Within DFT-r2SCAN, PbTe3 (P4/nmm, tetragonal) is found to have a density of states within about 0.2 eV of the Fermi level of 0.467 states/eV per atom.
Within DFT (LDA), a (110) surface slab of InLa (about 14 Å thick, with Cd for the outermost In) is found to have a density of states within about 0.2 eV of the Fermi level of 1.067 states/eV per atom.
The (110) facet of NiRuY2 (P4/mmm, tetragonal) (7.1 Å film) was studied in SevenNet-0 (machine-learned potential), where its surface energy equals 1.12 J/m2.
The (010) facet of GaNi2Y2 (Immm, orthorhombic) (10.6 Å film) was studied in r²SCAN+rVV10, where its surface energy equals 1.61 J/m2.
Within DD-RSH-CAM, Zn on the Al site (site 2 of 2) in AlKS2 (C2, monoclinic) (1 in 8) is found to have a computed widest gap near the Fermi level of 3.567 eV, a net spin moment of the cell of 1 μB and a largest spin moment on one atom of 0.284 μB.
Cu3TlS2 (C2/m, monoclinic) was studied in DFT-HSE06, where its computed band gap equals 1.16 eV.
Au on the Ni site (3-fold site) in Ni12SrB6 (R-3m, rhombohedral) (8.33% Au) was studied in DFT-r2SCAN, where its lattice constant a equals 9.616 Å, its lattice constant c equals 7.438 Å, its mean distance from the doped site to its 3 nearest neighbours equals 2.316 Å and its change in volume per atom equals 4.052 %.
The (11-20) facet of Cd3MgS2Se2 (R3m, rhombohedral) (10.5 Å film) was studied in DFT-PBEsol, where its computed band gap equals 1.61 eV.
Within r²SCAN+rVV10, VHf2S4Se2 (C2/m, monoclinic) is found to have a computed band gap of 0.00 eV.
Within DFT-HSE06, Cd substituting for Pd (site 1 of 2) in MgPd2Cu (I4/mmm) (1 in 16) (remark: doubtful: it includes the strain energy of another functional's geometry) is found to have a substitution energy of 1.15 eV.
Within HSEsol, Ir on the Pd site in 1T-palladium ditelluride (25% Ir) is found to have a density of states within about 0.4 eV of the Fermi level of 0.291 states/eV per atom.
Y4SiSe3 (I4/mmm) was studied in r²SCAN+SOC, where its density of states within about 0.4 eV of the Fermi level equals 0.328 states/eV per atom.
Within DFT (LDA), Ca on the Na site in HgNa2Se2 (I4/mmm, tetragonal) (1 in 10) is found to have a computed widest gap near the Fermi level of 0.436 eV and a computed gap between filled and empty levels of 0.000 eV.
Sc2Rh3Sn2 (R3m) was studied in TM, where its density of states within about 0.4 eV of the Fermi level equals 0.432 states/eV per atom.
SnFeLaSrO6 (Pc, monoclinic) was studied in PBEsol+DMFT (remark: not the ground state), where its largest lasting moment of a d shell in the paramagnet equals 4.698 μB and its largest instantaneous moment of a d shell equals 4.726 μB.
Within r²SCAN+rVV10, O on the F site in MgBa2F6 (P-3m1, trigonal) (1 in 18) is found to have a computed widest gap near the Fermi level of 4.844 eV and a computed gap between filled and empty levels of 2.087 eV.
Bi substituting for Te (site 4 of 5) in Hg5ZnSeTe5 (P1) (1 in 15) was studied in PET-OMat-S (machine-learned potential), where its substitution energy equals 1.17 eV.
Within DFT-r2SCAN, Sb on the Sn site in SnIn2TeO8 (Cmmm, orthorhombic) (1 in 4) is found to have a lattice constant a of 6.672 Å, a lattice constant b of 6.966 Å, a lattice constant c of 6.442 Å, a mean distance from the doped site to its 6 nearest neighbours of 2.032 Å and a change in volume per atom of 0.703 %.
Within TM, Te substituting for Li in ferroelectric LiNbO3 (R3c) (1 in 8) (remark: doubtful: the moment doesn't fit the electron count, so bands are partly filled on this k-mesh) is found to have a net spin moment of the cell of 1.742 μB and a largest spin moment on one atom of 0.387 μB.
A two-dimensional (2D) nanosheet of ZrSnO3 (R-3, rhombohedral) (3 layers) was studied in DFT (LDA), where its mean electron mass equals 1.28 m_e.
Within DFT-r2SCAN, Ge on the In site in tetragonal silver indium selenide (1 in 8) is found to have a lattice constant a of 6.140 Å, a lattice constant c of 11.84 Å, a mean distance from the doped site to its 4 nearest neighbours of 2.531 Å and a change in volume per atom of -0.527 %.
The (100) facet of AgInS2 (silver indium sulfide) (Pmn2_1, orthorhombic) (8.2 Å film) was studied in DFT-PBEsol, where its computed smallest direct gap equals 1.160 eV. In the lab, bulk AgInS2 (I-42d) shows a band gap of 1.87 eV (300 K).
Sr3V2O8 (strontium orthovanadate) (R-3m, rhombohedral) was studied in DFT-PBEsol, where its volume equals 13.8 Å³/atom. When it is measured, the volume is 14.10 Å³/atom (diffraction).
Si substituting for Co (6-fold site) in Ti4Co7Ge6 (Im-3m) (1 in 14) was studied in DFT-r2SCAN, where its density of states within about 0.4 eV of the Fermi level equals 0.841 states/eV per atom.
A neutral Ta vacancy (site 2 of 3) in Cr5Ta3N4 (P4mm, tetragonal) (48-atom cell, from the pure elements) was studied in MACE-MPA-0 (machine-learned potential), where its defect formation energy equals 2.75 eV.
The (001) facet of In6Ti5 (Immm, orthorhombic) (6.6 Å film) was studied in DFT-HSE06, where its density of states within about 0.2 eV of the Fermi level equals 0.849 states/eV per atom.
Within r²SCAN+D3(BJ)-ATM, the (11-20) facet of Al2In2BAs5 (R3m, rhombohedral) (6.0 Å film) is found to have an electron affinity of 4.49 eV.
Within HSE06+D3(BJ), TeAsI (C2/m, monoclinic) is found to have a computed widest gap near the Fermi level of 0.966 eV and a computed gap between filled and empty levels of 0.966 eV.
The neutral N self-interstitial in ZrHf5N6 (R32, rhombohedral) (48-atom cell, from the pure elements) was studied in MACE-MPA-0 (machine-learned potential), where its defect formation energy equals 2.97 eV.
MnAg2SiS4 (I-42m, tetragonal) was studied in DFT-r2SCAN, where its net moment equals 0.62 μB/atom.
Within DFT-r2SCAN, neutral Li on the La site in LaLiC2O6 (C2/c, monoclinic) (40-atom cell) is found to have a mean outward shift of the defect site's first shell of neighbours of 0.030 Å and a largest shift of a host atom of 0.162 Å.
The (001) facet of TcRb2Br2I4 (C2/m, monoclinic) (12.6 Å film) was studied in DFT-PBEsol, where its surface energy equals 0.07 J/m2.